DFT results

formula, space group, theory, volume [Å³/atom], experiment
Ag2PdF4, I4/mmm, DFT (r2SCAN), 15.0, -
tetragonal AgGaS₂, -, r²SCAN+rVV10, 21.2, volume = 21.15 Å³/atom (diffraction)
CaAu, Pm-3m, DFT (r2SCAN), 23.4, -
Ag₄Se₄Zr, I4̄2m, r²SCAN+rVV10, 25.5, -
CoMgSm, Cmcm, DFT (r2SCAN), 22.7, -
PbPd₈, I4/mmm, DFT (r2SCAN), 15.7, -
Ca₅O₆V, C2/m, r²SCAN+rVV10, 12.9, -
LaGd7Mo12O48, Cm, DFT (r2SCAN), 17.5, -
Ti6GaSb, Amm2, DFT (r2SCAN), 17.1, -
Ag₂BiY₅, I4/mcm, r²SCAN+rVV10, 27.1, -
B₂S₄Sr, R3̄, r²SCAN+rVV10, 21.9, volume = 21.93 Å³/atom (diffraction)
GePb₃, P4̄m2, r²SCAN+rVV10, 36.1, -
Sb₃Sn₃Ti₁₀, P6̄2m, DFT (r2SCAN), 18.9, -
InO₉Ta₃, C2/c, hybrid DFT (HSE06), 19.2, -
Ba8ZrTi7O24, I4mm, DFT (r2SCAN), 13.2, -
C₃SiTi₂V₂, P6₃/mmc, DFT (r2SCAN), 10.7, -